DFT results

GGA-PBE predicts that Mn2CsCl6 (Fd-3m) has a calculated E_gap of 0.00 eV.
HSE06+D3 predicts that CuBiSeBr2 (Cmcm) (no spin) has a calculated E_gap of 1.28 eV.
GGA-PBE gives SnCe3 (Pm-3m) an average volume per atom of 27.8 Å^3/atom. When it is measured, the volume is 29.90 Å³/atom (diffraction).
GGA-PBE gives MgAg2Ga (Fm-3m) an average volume per atom of 17.6 Å^3/atom.
r²SCAN+rVV10 gives PtNa2As2 (Cmcm) a modulus of rigidity (G) of 12 GPa and a tensile modulus of 32 GPa.
r²SCAN predicts that PtRb2O2 (Immm) (no spin) has a modulus of rigidity (G) of 27 GPa and a tensile modulus of 70 GPa.
GGA-PBE predicts that PbPtYLi (F-43m) has a mass per unit volume of 10.31 g/cm3, a cohesive energy Ec of 4.31 eV/atom and a N(EF) of 0.01 per eV per atom.
r²SCAN predicts that Al8Cr4Ca (I4/mmm) has a magnetic moment per atom of 0.00 μB per atom.